Q: What does r2SCAN, from the optical spectrum give for Mn$_{5}$Co$_{6}$Al (Cmmm, no. 65)?
A: The free-carrier plasma energy is 2.93 eV.

Task: estimate the r2SCAN+rVV10, from the optical spectrum result for La4Bi2O (I4/mmm).
Answer: free-carrier plasma energy 2.76 eV

Q: What does r2SCAN, from the optical spectrum give for TaRuP (Pnma, no. 62)?
A: The free-carrier plasma energy is 2.07 eV.

Task: estimate the r2SCAN, from the optical spectrum result for Hf$_{5}$BN$_{4}$ (I4/m, no. 87).
Answer: free-carrier plasma energy 6.19 eV

Task: estimate the r2SCAN, from the optical spectrum result for Ca$_{3}$CrS$_{5}$ (P6$_{3}$/mcm, no. 193).
Answer: free-carrier plasma energy 2.95 eV

Measurements on Pd (Fm-3m) find a plasma energy of 5.46 eV (Drude fit by eye to infrared optical constants).
Task: estimate the r2SCAN, from the optical spectrum result for palladium.
Answer: free-carrier plasma energy 7.42 eV

Q: What does r2SCAN, from the optical spectrum give for LaCoGe (P4/nmm)?
A: The free-carrier plasma energy is 1.71 eV.

Task: estimate the r2SCAN, from the optical spectrum result for Ti2MoPd (P4/mmm).
Answer: free-carrier plasma energy 4.33 eV